formula  symmetry  case  functional  remark  result  experiment
Ir3 O8 Rh1  Cmmm  under biaxial strain of +2% in the (001) plane  LDA  -  longest O bond length in the first coordination shell 1.989 Å; relative change in the (001) interplanar spacing -1.361 %  -
ZrSi5N8  I-4  +1.5% biaxial strain in the (001) plane  GFN1-xTB (tight binding)  -  conduction-band effective mass 4.53 m0  -
Al1 Ga1 Sb2  P-4m2  -  r²SCAN  -  average volume per atom 29.2 Å^3/atom  -
orthorhombic NiGe  -  uniaxially strained by -2.25% along [100]  r²SCAN  -  mean density of states in a window of roughly ±0.2 eV centred on EF 0.310 states/eV per atom  -
Al1 B1 Ga1 Sb3  Cm  -  LDA  -  mean density of states in a window of roughly ±0.4 eV centred on EF 0.300 states/eV per atom  -
Hf2 Se8 Ti1 Zr1  P-3m1  -  r2SCAN+D3(BJ)  -  calculated band-gap energy 0.31 eV  -
delta-GaSe  P63mc  -  PBE+D3(BJ)  -  unit-cell edge length a 3.771 Å; lattice constant c 31.83 Å; crystal density 5.039 g/cm3; average nearest-neighbor distance ⟨dNN⟩ 2.459 Å  a = 3.755, c = 31.99 Å (diffraction); GaSe (hexagonal, layered): density 5.03 g/cm³
Ge1 Hf2 N4  P21/m  -  HSE06@PBE  -  calculated band-gap energy 2.76 eV  -
Co1 F2  P42/mnm  -  MACE-MPA-0 (machine-learned potential)  not the ground state  average volume per atom 12.4 Å^3/atom  volume 11.68 Å³/atom (diffraction)
WS2  P63/mmc  -  PBE+D3(BJ)  -  ε(0) 11.6  -
alarsite (AlAsO4)  -  under biaxial strain of +3% in the (0001) plane  SevenNet-l3i5+D3(BJ) (machine-learned potential)  -  E_strained − E_unstrained 4.683 meV/atom; avg. in-plane stress (+ = tension) 1.731 GPa  -
N2 W1 Zr1  Pmma  -  PET-OMat-S (machine-learned potential)  -  average volume per atom 11.3 Å^3/atom  -
Cu2 S3 Sn1  Cc  -  r²SCAN  -  E_f -0.43 eV/atom  formation enthalpy -0.456 eV per atom (from its formation enthalpy from sulphides)
C11 Si1  Cm  -  GGA-PBEsol  doubtful: it includes the strain energy of another functional's geometry  E_f 0.29 eV/atom  -
cubic perovskite RbZnF3  -  -  GW (G0W0@LDA)  -  calculated band-gap energy 7.59 eV  -
As5 K3 O9  P31m  -  MACE-MPA-0 (machine-learned potential)  doubtful: the cell is unstable against strain in DFT  C11 23.64 GPa; C12 19.46 GPa; C13 4.55 GPa; C33 23.89 GPa; C44 -1.39 GPa  -
Eu5Re3Zn2  I213  -  PBE+U  -  E_f 0.70 eV/atom  -
Cl6 Cr1 Ru1  R3  -  rev-vdW-DF2  -  mean density of states in a window of roughly ±0.2 eV centred on EF 0.797 states/eV per atom; near-EF spin polarization 96.66 %; max. atomic spin moment ms 2.776 μB  -
HfSiC2  R3m  on the lattice of TiSiC2  PET-MAD-S 1.6 (machine-learned potential)  -  lowest zone-center optical phonon frequency (negative if imaginary) 128.4 cm-1  -
CdZn3STe3  Pmm2  -  GGA-PBE  -  conduction-band effective mass 0.08 m0  -
O2 Ti1  Pnma  [100]–[001] shear strain: +0.75%  GFN1-xTB (tight binding)  doubtful: it relaxed to a cell whose proportions differ from the given one's by over 8%; without LO-TO splitting  highest-frequency Γ mode without LO–TO splitting 818 cm-1  unstrained O2 Ti1 (P42/mnm): highest zone-centre phonon 828 cm⁻¹ (300 K, polarised Raman)
AlB2-type WB2  P6/mmm  -  GGA-PBEsol  -  average volume per atom 8.7 Å^3/atom  volume 8.03 Å³/atom (diffraction)
Fe3 Ni3 Pt2  Pmmm  under biaxial strain of -1% in the (010) plane  GGA-PBEsol  -  average volume per atom 11.9 Å^3/atom  -
PtNi5Al2  R-3m  -  TPSS  doubtful: it includes the strain energy of another functional's geometry  E_f -0.40 eV/atom  -